DFT results

- Cs₂ScI₅ in P4/mmm, uniaxial [001] strain of +0.75%: MS-PBEl calculated energy band gap 2.45 eV
- Cu2B2S3Se in Pc, +3% uniaxial strain along [100]: HSE06 calculated energy band gap 2.68 eV
- ScSb3Se4Te2, sheet, +1% uniaxial strain in its plane, at right angles to a shortest lattice vector: HSE06 calculated energy band gap 1.34 eV
- Cd₂ZnTe₃ in P3m1: TASK calculated energy band gap 2.03 eV
- Ti₆RuTeSe in P-6: PBEsol calculated energy band gap 0.00 eV
- In₇GaSe₄S₄ in P3m1, +3% isotropic strain within the (0001) plane: PBEsol+D3(BJ) calculated energy band gap 0.21 eV
- Ti₃Se₂Te₄ in P-3m1, with the lattice vectors of Zr₃Se₂Te₄: PBEsol+DMFT calculated energy band gap 0.00 eV
- V2NbGa2 in P4/mbm, -2.4% uniaxial strain along [110]: HSE12+SOC calculated energy band gap 0.00 eV
- Lu₄Sc₂RhO₁₂ in P1: HSE06 calculated energy band gap 1.19 eV
- PMCA Ag2ZnSnS4 in P-42m, P-42m order with 67% unlike pairs: r2SCANh calculated energy band gap 1.27 eV
- CsMnFeCl₆ in P-31c: PBEsol (remark: not the ground state) calculated energy band gap 0.00 eV
- C₆Br₆ in P2₁/c: rVV10 calculated energy band gap 2.07 eV
- Sc3Ru2Ga in P4/mmm, -1% biaxial strain in the (001) plane: PBEsol+DMFT calculated energy band gap 0.00 eV
- KAg₂AsO₄ in I222: HSE06 calculated energy band gap 1.91 eV
- Y₃Sc₃RhPbSi in P-6, -3.6% isotropic strain within the (0001) plane: LDA calculated energy band gap 0.00 eV
- Hf₂SiGeO₈ in Cmmm: evGW0@PBEsol calculated energy band gap 3.77 eV
- CdPb₂O₂Cl₂ in C2/m: rev-vdW-DF2 calculated energy band gap 2.34 eV
- HfPdP in P-62m: HSE06 calculated energy band gap 0.00 eV
- Cu₄AlGa₂BS₈ in C2: HSE06 calculated energy band gap 2.79 eV
- MgV₂O₅ in Cmcm, strained +3.38% in shear between [001] and [100]: PBEsol calculated energy band gap 0.53 eV
- Cs3NaNb4O12 in Im-3m: AK13 calculated energy band gap 1.85 eV
- Cu4Sn2SeSTe4 in Cm, on the lattice of Cu4Ge2SeSTe4: r2SCAN calculated energy band gap 0.00 eV
- SbAs in Pmma, Pmma order with 67% unlike pairs: LDA calculated energy band gap 0.00 eV [observed: SbAs (R3m): band gap = 0 eV (metallic, no gap)]
- PbZrO₃ in Pbam, +3% (001) biaxial strain, out-of-plane dimension fixed: HSE06 calculated energy band gap 3.72 eV